{"compound": "Ba₄GaO", "space_group": "Pmn2₁, No. 31", "method": "r²SCAN+D3(BJ)", "average DOS within approximately ±0.4 eV of the Fermi level [states/eV per atom]": 0.868}
{"compound": "Ba2AuTe2F2", "space_group": "P-4m2", "system": "I substituting for Te, 1 in 8", "method": "DFT-PBEsol", "average DOS within approximately ±0.4 eV of the Fermi level [states/eV per atom]": 0.374}
{"compound": "1T-TiS₂", "system": "Lu replacing Ti, substitution level 1/9", "method": "rev-vdW-DF2", "substitution energy E_sub [eV]": -0.17}
{"compound": "Co2CuAg4Al", "space_group": "P4mm", "method": "DFT-PBEsol", "net magnetic moment μ [μB per atom]": 0.21}
{"compound": "Zn₂SiO₄ phase II", "system": "Au replacing Si, substitution level 1/4", "method": "DFT-r2SCAN", "remark": "doubtful", "mean dopant-site bond length (CN = 4) [Å]": 2.016}
{"compound": "hexagonal delafossite YCuO₂", "system": "Ir replacing Cu, dopant: Ir, 25%", "method": "mBEEF", "remark": "doubtful: the moment doesn't fit the electron count, so bands are partly filled on this k-mesh", "total magnetic moment per cell [Bohr magnetons]": 1.156, "max. atomic spin moment ms [Bohr magnetons]": 1.018}
{"compound": "In₂Ga₅P₄As₃", "space_group": "Cm, No. 8", "system": "neutral vacant Ga site (site 4 of 5), 28-atom simulation cell, with respect to the elemental phases", "method": "DFT (LDA)", "remark": "doubtful: it includes the strain energy of another functional's geometry", "formation energy [eV]": 4.04}
{"compound": "Ca₂Au₂Zn", "space_group": "P4/mbm, No. 127", "method": "MS0", "computed E_gap [eV]": 0.00}
{"compound": "ordered Mg₀.₅Zn₀.₅O(100) surface", "space_group": "Pmma, No. 51", "system": "t_film = 14.8 Å", "method": "DFT (LDA)", "computed minimum vertical band gap [eV]": 2.467, "observed": "Mg0.5Zn0.5O (alloy, P63mc): band gap 4.5 eV (film)"}
{"compound": "MgZr₂Au₃", "system": "(101)-oriented slab, thickness ≈ 12 Å, indexed as {301} in the underlying tetragonal cell, Hg substituted for the outermost Au", "method": "BLYP", "vacuum work function [eV]": 3.54}
{"compound": "Ti₄FeNi(101) surface", "space_group": "P4/mmm, No. 123", "system": "t_film = 11.3 Å", "method": "OFR2", "average DOS within approximately ±0.2 eV of the Fermi level [states/eV per atom]": 1.039}
{"compound": "MgYTl", "space_group": "P6̄2m, No. 189", "method": "DFT-r2SCAN", "volume [Å³ per atom]": 25.3, "observed": "volume 24.92 Å³/atom (diffraction)"}
{"compound": "Na₂PtSe₂", "space_group": "Cmc2₁, No. 36", "method": "DFT-PBEsol", "computed minimum vertical band gap [eV]": 1.325}
{"compound": "Ba₂AuO₂Cl", "space_group": "R3̄m, No. 166", "system": "neutral vacant O site, 42-atom simulation cell, with respect to the elemental phases", "method": "DFT-r2SCAN", "formation energy [eV]": 3.69}
{"compound": "ordered PtS₁.₅Se₀.₅", "system": "Sb replacing S (site 3 of 3) in a sheet, substitution level 1/18", "method": "r²SCAN+D3(BJ)", "substitution energy E_sub [eV]": 1.42}
{"compound": "ZrSSe", "space_group": "Pnma, No. 62", "system": "neutral interstitial F atom, 24-atom simulation cell, with respect to the elemental phases", "method": "DFT-r2SCAN", "formation energy [eV]": -2.42}